Calculated properties

crystal	space group	case	method	remark	result	experiment
CuInAsCl	R3m	-	PBE+D3(BJ)	-	ΔHf -0.07 eV per atom	-
Cl2FeN2V	P-6m2	ε_[1-100] = +2%, uniaxial	rev-vdW-DF2	-	theoretical VBM–CBM gap 0.00 eV	-
WS2 (tungsten(IV) sulfide)	-	free-standing 2D crystal	LAK	-	average in-plane Young's modulus of the sheet 143.1 N/m	-
B2NP	Cmm2	6 GPa	GFN1-xTB (tight binding)	-	theoretical VBM–CBM gap 0.54 eV	-
GeHfSiZr	Pm	-	r2SCAN meta-GGA	-	a-axis lattice constant 5.320 angstrom; b lattice parameter 3.783 angstrom; length of lattice vector c 7.547 angstrom; density 8.646 g cm⁻³; mean nearest-neighbour distance 2.613 angstrom; β (conventional cell) 110.5 deg	-
AlHfPtZr	F-43m	-	PET-OMat-S (machine-learned potential)	without LO-TO splitting	top zone-centre optical mode 236 cm-1	-
Al2PSb	P3m1	-	DFT (PBE)	-	mean atomic volume 25.2 Å3/atom	-
AlB4N4P	R3m	+0.75% (0001) biaxial strain	DFT (PBE)	-	mean atomic volume 8.1 Å3/atom	-
Hf2NbSc	Pmm2	-	DFT (PBEsol)	-	longest Nb bond length in the first coordination shell 3.153 angstrom	-
HfN2W	P3m1	-	r2SCAN meta-GGA	-	DOS near EF (about ±0.4 eV) 0.301 states/eV per atom	-
C6GeSi5	P3m1	4 GPa	GFN1-xTB (tight binding)	-	me* 0.64 m_e	-
alpha-cuprous tetrachloroaluminate	-	-	DFT (PBEsol)	-	a-axis lattice constant 5.400 angstrom; length of lattice vector c 9.876 angstrom; density 2.679 g cm⁻³; mean nearest-neighbour distance 2.181 angstrom; smallest first-neighbour distance of chlorine 2.158 angstrom; longest Cl bond length in the first coordination shell 2.297 angstrom	a = 5.441, c = 10.113 Å (single crystal, single-crystal X-ray diffraction)
Nb2TiVO8	Cmm2	-	r2SCAN meta-GGA	-	mean atomic volume 11.1 Å3/atom	-
alpha-quartz GeO2	P3221	-	mBJ	-	me* 0.51 m_e	-
Na3SbO4 (trisodium antimonate)	P-43n	+2% (111) biaxial strain	PW91	-	hole conductivity effective mass (directional harmonic mean) 3.256 m_e; energy relative to the unstrained structure 1.513 meV atom⁻¹; direction-averaged in-plane stress σip (positive for tension) 0.739 GPa	-
rutile magnesium difluoride	P42/mnm	+1.6% equibiaxial strain in (001), other strain components zero	GW (G0W0 from PBE)	-	theoretical minimum vertical band gap 10.91 eV	unstrained MgF2 (P42/mnm): optical gap = 11.8 eV (single crystal, approximate one-photon absorption edge)
Li5VO4F	Cm	-	PBE+U	-	ΔHf -2.48 eV per atom	-
Mn2CoPd	P-6m2	-	rSCAN	not the ground state	magnetization M 2.45 μ_B/atom	-
Al2GaP3	P3m1	-	GLLB-SC	-	me* 0.36 m_e	-
B2Ni13Y3	P6/mmm	1.5 GPa	PET-OMat-S (machine-learned potential)	-	mean atomic volume 12.6 Å3/atom	-
ordered GaP0.2As0.8	R3m	+1.5% equibiaxial strain in (0001), other strain components zero	PET-OMat-S (machine-learned potential)	-	energy relative to the unstrained structure 5.050 meV atom⁻¹; direction-averaged in-plane stress σip (positive for tension) 2.215 GPa	-
AlBIn2N4	I-4	-	LAK	-	me* 0.24 m_e	-
AlCu	P-6m2	-	PET-OMat-S (machine-learned potential)	-	mean atomic volume 13.5 Å3/atom	AlCu (C2/m): volume = 14.03 Å³/atom (diffraction)
CrNbO4 (chromium orthoniobate)	I-4m2	+1% (001) biaxial strain	DFT-LDA	-	magnetization M 0.49 μ_B/atom	-
CuInO6Sn2	Pmm2	ε_[001] = -2.4%, uniaxial	HSE03	-	theoretical VBM–CBM gap 0.00 eV	-
PtNiSi2	Pmn21	+3% uniaxial strain along [010], other dimensions held	DFT (PBEsol)	doubtful	energy relative to the unstrained structure 10.41 meV atom⁻¹	-
Nb3O8Ti	P2/m	uniaxial strain ∥ [001]: +1.5%, transverse dimensions constant	DFT-LDA	-	DOS near EF (about ±0.4 eV) 0.459 states/eV per atom	-
Al5As6Ga	P31m	-	PBE+D3	doubtful: it includes the strain energy of another functional's geometry	ΔHf -0.45 eV per atom	-
ordered Ta0.5Nb0.5P	Cm	-	PET-MAD-S 1.6 (machine-learned potential)	-	arithmetic mean of the Voigt and Reuss shear moduli 93.30 GPa; modulus of elasticity (Hill average) 236.6 GPa	-
HgPt2Se3	P-3m1	-	DFT (PBE)	-	mean atomic volume 22.1 Å3/atom	HgPt2Se3 (C2/m): volume = 23.82 Å³/atom (diffraction)
ordered CdSe0.5Te0.5	Pmn21	-	vdW-DF-cx	-	theoretical VBM–CBM gap 0.32 eV	-
GeHfO8Si2	Pmmm	10 GPa	r2SCAN meta-GGA	-	longest O bond length in the first coordination shell 1.951 angstrom; ΔV/V0 -3.480 %	-